Simulation summary

Crystal, Symmetry, Theory, Remark, K/G, Longitudinal sound velocity [km/s], S-wave velocity VS [km/s], Mean sound velocity vm [km/s], Debye temperature θD [K], Amorphous limit of the lattice thermal conductivity [W/(m·K)], experiment
Ta5Mn4P4, No. 87, r2SCAN meta-GGA, "metallic, and in good metals electrons carry most of the heat", 1.71, 5.58, 3.20, 3.55, 444, 1.2, -
Ba2Pd2Au, Immm, r2SCAN meta-GGA, "metallic, and in good metals electrons carry most of the heat", 2.99, 3.03, 1.46, 1.64, 164, 0.37, -
Ba2Ca3Au2, No. 12, r2SCAN meta-GGA, "metallic, and in good metals electrons carry most of the heat", 2.21, 2.55, 1.36, 1.51, 135, 0.26, -
V2Pd3Pt, No. 25, r2SCAN meta-GGA, "metallic, and in good metals electrons carry most of the heat", 2.23, 5.09, 2.70, 3.01, 368, 0.98, -
TiNi15Sn4, P4/mmm, r2SCAN meta-GGA, "metallic, and in good metals electrons carry most of the heat", 2.19, 5.71, 3.04, 3.40, 438, 1.2, -
YAgIn, P-6m2, r2SCAN meta-GGA, "metallic, and in good metals electrons carry most of the heat", 1.94, 4.07, 2.25, 2.51, 260, 0.58, -
Sm4Mg7Ge6, No. 12, r2SCAN meta-GGA, "metallic, and in good metals electrons carry most of the heat", 1.37, 4.95, 3.01, 3.33, 352, 0.77, -
Ti5MoC6, No. 12, r2SCAN meta-GGA, "metallic, and in good metals electrons carry most of the heat", 1.36, 9.99, 6.09, 6.73, 926, 2.6, -
ScZr2NiCu2Al3, Amm2, r2SCAN meta-GGA, "metallic, and in good metals electrons carry most of the heat", 1.90, 6.21, 3.45, 3.85, 452, 1.1, -
Ba2Rh2Si, C2/c, r2SCAN meta-GGA, "metallic, and in good metals electrons carry most of the heat", 2.97, 3.12, 1.50, 1.69, 172, 0.40, -
Fe3Al2Si3, No. 2, r2SCAN meta-GGA, -, 1.41, 8.28, 5.00, 5.52, 719, 1.9, "longitudinal speed of sound = 7.61 km/s (polycrystal, 98% dense, ultrasonic sing-around), transverse speed of sound = 4.53 km/s (polycrystal, 98% dense, ultrasonic sing-around), Debye temperature = 640 K (polycrystal, 98% dense, from elastic constants, from ultrasonic sound velocities)"
Ba3(BO3)As, No. 194, r2SCAN meta-GGA, -, 1.65, 4.25, 2.46, 2.73, 285, 0.63, -